First-principles data

Calculations on Zn3In2Se6 (space group R3) with GW (G₀W₀@HSE06) yield a theoretical band gap of 2.24 eV. As measured, AlAsO4 (P3121) has a volume of 13.68 Å³/atom (diffraction). Calculations on AlAsO4 (space group I41/amd) with DFT-PBEsol yield a volume of 9.9 Å³/atom. Calculations on orthorhombic Al1 La1 Se2 (space group Pmn21) with DFT-PBEsol yield a formation energy of -1.36 eV/atom. With DFT-r2SCAN, we obtain for α-ThSi2-type LaGe2 (space group I41/amd) (+0.5% uniaxial strain along [001]) a density of states N(E) averaged over approximately EF ± 0.2 eV of 0.366 states/eV per atom. Calculations on orthorhombic Ca2 N1 O3 Ta1 (space group Cmcm) with SevenNet-0 (machine-learned potential) yield a formation energy of -2.58 eV/atom. With AM05, we obtain for hexagonal N2 P1 Sn1 Ti4 (space group P-6m2) a volume of 12.9 Å³/atom. Calculations on tetragonal Co1 Pd2 Sc3 (space group P4/mmm) with DFT-r2SCAN yield a formation energy of -0.74 eV/atom. With DFT-PBEsol, we obtain for triclinic Br3 Cl3 Ge1 K1 Sc1 (space group P1) a polycrystalline shear modulus in the Voigt-Reuss-Hill approximation of 5.27 GPa, a Hill Young's modulus EH of 14.11 GPa, a Voigt-Reuss-Hill Poisson ratio ν_VRH of 0.339, an aggregate compressional wave velocity VP of 2.691 km s⁻¹ and an isotropic aggregate VS of 1.327 km s⁻¹. Calculations on BaGeF6 (space group Fm-3m) with DFT-PBEsol yield an εs of 5.0. With DFT (LDA), we obtain for trigonal Mg1 Se1 Te2 Zn2 (space group P3m1) an elastic Debye temperature θD of 225.7 K. With rMS-RPBEl, we obtain for trigonal Se3 Sn1 Tl1 (space group P-31m) (remark: doubtful: it includes the strain energy of another functional's geometry) a formation energy of -0.08 eV/atom. Calculations on Zn2C (space group P-3m1) with DFT-r2SCAN yield a formation energy of 0.90 eV/atom.